Simulation summary

r2SCAN, of the electrons alone, at long wavelengths gives La2BeO4 in Pnma a refractive index of 1.933 and a birefringence of 0.011. r2SCAN+rVV10 predicts that Tl₂CdSe₂ in No. 26 has a net magnetic moment of 0.00 μB per atom. r2SCAN gives LiBaCl3 in R-3c a volume of 23.8 Å³ per atom. r2SCAN+rVV10 predicts that BaMgSnBi in No. 139 has a formation energy of -0.66 eV per atom. r2SCAN+rVV10 predicts that NaBF₄ in No. 141 has a formation energy of -3.20 eV per atom. When NaBF4 (Cmcm) is measured, the formation enthalpy is -1844.7 kJ/mol, or -3.1865 eV/atom (298 K). r2SCAN+rVV10 predicts that HgSb4Se7 in C2/m has a volume of 27.4 Å³ per atom. r2SCAN, of the electrons alone, at long wavelengths gives Na3NbO4 in I-43m a refractive index of 1.732 and a birefringence of 0.000. r2SCAN predicts that Tm₂AlB₆ in No. 55 (element: Al) has a mean screening shift of Al 2p3/2 of 0.44 eV. r2SCAN, from the Fermi surface predicts that Fe₂MnGa in No. 123 has a mean plasma frequency of 3.51 eV. optB86b-vdW gives In2TiO5 in Imm2 a calculated band gap of 2.37 eV. r2SCAN+rVV10 predicts that BNH2 in R3m has a calculated least direct gap of 5.43 eV. r2SCAN predicts that KIn(SeO₃)₂ in No. 147 has a density of 3.90 g/cm³, an energy above competing phases of 126 meV/atom and a cohesive energy of 3.79 eV/atom. r2SCAN predicts that AgSr₂YS₄ in No. 65 has a formation energy of -1.96 eV per atom. r2SCAN, for the best-conducting or the mean polarisation predicts that Sr₂ScPd₇P₃ in No. 119 (remark: above a zero of ε1 at 0.99 eV that is too damped to count) has an energy of the lowest plasmon for the best-conducting or the mean polarisation of 13.10 eV. r2SCAN gives TaO(AsO4) in Cc a net magnetic moment of 0.00 μB per atom. r2SCAN gives half-Heusler ZrRhBi a formation energy of -0.84 eV per atom. HSE06 gives Li2MgGeS4 in Pmn21 a calculated least direct gap of 3.91 eV. optB86b-vdW predicts that MgGa₂As₂Se₄ in No. 164 has a calculated least direct gap of 0.07 eV. PBEsol, quasi-harmonic to first order predicts that LuCuAs₂ in No. 129 has a mean linear thermal expansion at 300 K by PBEsol of 14.1 10⁻⁶/K, a mean linear thermal expansion from 300 to 1000 K by PBEsol of 14.6 10⁻⁶/K, a mean Grüneisen parameter at 300 K by PBEsol of 1.85 and a thermal pressure coefficient at 300 K by PBEsol of 4.26 MPa/K. HSE06, of the electrons alone, at long wavelengths gives hexagonal LiZnSb in P63mc a birefringence of 0.123 and a refractive index of 3.720. PBEsol predicts that CrB-type CaSi (compare: elements) has a volume in PBEsol of 23.01 Å³ per atom and a formation energy in PBEsol of -0.588 eV per atom. Experimentally, it has a volume of 24.22 Å³/atom (diffraction) and a formation enthalpy of -99.21 kJ/mol (powder, 298 K, Knudsen effusion mass spectrometry and microbalance). r2SCAN+rVV10 gives As₂Te₂S in No. 14 a formation energy of -0.06 eV per atom. HSE06 predicts that zinc-blende AlP in No. 216 has a calculated band gap of 2.29 eV. Experimentally, AlP (F-43m) has a band gap of 2.42 eV (cubic). HSE06 predicts that Sc₂OSI₂ in No. 11 has a calculated band gap of 2.77 eV. r2SCANh gives BaVO₃F in No. 62 a formation energy of -3.15 eV per atom. r2SCAN gives RbScP2O7 in R3m a formation energy of -2.84 eV per atom. r2SCAN+rVV10 predicts that RbAuBrCl2 in C2/m has a formation energy of -1.15 eV per atom. r2SCAN gives ScBe₂C₂ in No. 164 a resistivity at 300 K of 11.4 μΩ cm. anisotropic Eliashberg theory in r2SCAN gives Cu2TlIn6Bi in P4mm a superconducting temperature by anisotropic Eliashberg theory in r2SCAN of 2.6 K. G0W0 with the Bethe-Salpeter equation (from r2SCAN) predicts that cubic Na₃PS₄ has a calculated optical gap by G0W0 and the Bethe-Salpeter equation of 3.92 eV, an energy of the lowest direct exciton by G0W0 and the Bethe-Salpeter equation of 3.92 eV and a binding energy of the lowest singlet exciton on G0W0's levels of 0.46 eV. As measured, Na3PS4 (P-421c) has a band gap of 4.05 eV (powder, UV-vis diffuse reflectance). HSE06 gives Ga₂SbSeBr in No. 31 a calculated least direct gap of 1.25 eV and a density of 4.40 g/cm³. r2SCAN predicts that CaY₂Zn₄Ge₂ in No. 164 has a width of the hyperbolic range of photon energy of 0.00 eV, a chroma C* of 1, a lightness L* of 74, a redness a* of 0.00, a yellowness b* of 1 and a least plasma energy over polarisations of 3.36 eV.